SnSi3O8 (space group C2/m), +2% uniaxial strain along [010]
functional: HSE06@PBE
theoretical bandgap: 4.80 eV

tetragonal Fe6NiPt (space group P4/mmm), ε_biax = -1.5% in the (110) plane
functional: EAM (force field)
remark: doubtful: it relaxed to a cell whose proportions differ from the given one's by over 8%
E_strain: 2.985 meV atom⁻¹
mean in-plane stress σ_∥ (positive = tensile): -2.725 GPa

rhombohedral AsHTe3 (space group R-3)
functional: DFT (LDA)
enthalpy of formation: 0.18 eV/atom

monoclinic GeP8Si5 (space group Pm)
functional: DFT (PBEsol)
V/N: 19.8 Å^3/atom

cubic HgPd2Sc (space group Fm-3m), at the lattice parameters of Pd2AuHg
functional: SevenNet-l3i5 (machine-learned potential)
lowest optical-branch frequency at the BZ center (negative for an imaginary mode): 80.95 cm⁻¹

tetragonal AlGa2P3 (space group I-4m2), at the lattice parameters of Ga2AlAs3
functional: DFT (PBE)
average distance from each atom to its closest neighbor: 2.484 Å
mean distance d_avg of the 4 nearest atoms from the P site: 2.488 Å

trigonal HgPbSeTe (space group P3m1)
functional: hybrid DFT (HSE06)
theoretical minimum direct energy gap: 0.695 eV

galena (PbS) (space group Fm-3m)
functional: DFT (LDA)
longitudinal wave speed c_L in a polycrystal: 3.685 km s⁻¹
shear sound speed (polycrystalline): 2.066 km s⁻¹
θ_D from the mean sound velocity: 235.8 K
lab value: longitudinal speed of sound = 3460 m/s, or 3.46 km/s (NaCl type), transverse speed of sound = 1900 m/s (300 K, ultrasonic pulse-echo), Debye temperature = 229 K (from elastic constants)

tetragonal Ba2O6RuTa (space group P4/mmm)
functional: HSEsol
max. atomic spin moment m_s: 0.794 Bohr magnetons

tetragonal Ba2O8Ti3Y (space group P4/mmm)
functional: DFT (PBE)
N(E) within ~0.4 eV of E_F: 0.320 states/eV per atom

rhombohedral Ba2BiO6Ta
functional: DFT (PBE)
lattice parameter a: 6.148 Å
cell length c: 14.85 Å
D_calc: 7.796 g/cm³
average distance from each atom to its closest neighbor: 2.196 Å
minimum first-shell distance around O: 2.015 Å
d_max from O to its first coordination shell: 2.015 Å

monoclinic tin(IV) chloride (SnCl4) (space group P2/c)
functional: DFT (LDA)
remark: doubtful
direction-averaged hole mass m_h (harmonic mean): 1.090 m₀

cubic SrTiO3 (space group Pm-3m), at 4 GPa
functional: DFT (PBEsol)
V/N: 11.6 Å^3/atom
lab value: SrTiO3 (Pm-3m) at ambient pressure: volume = 11.85 Å³/atom (diffraction)

orthorhombic Ni5Pt (space group Pmmm)
functional: SCAN
total magnetic moment per atom: 0.73 μB/atom

titania-II (space group Pbcn), -1% uniaxial deformation along [010]
functional: SevenNet-0 (machine-learned potential)
E_strain: 0.539 meV atom⁻¹
uniaxial normal stress (compression negative): -1.652 GPa

table salt (NaCl)
functional: GW (G0W0@PBEsol)
theoretical minimum direct energy gap: 7.998 eV
lab value: band gap = 9.0 eV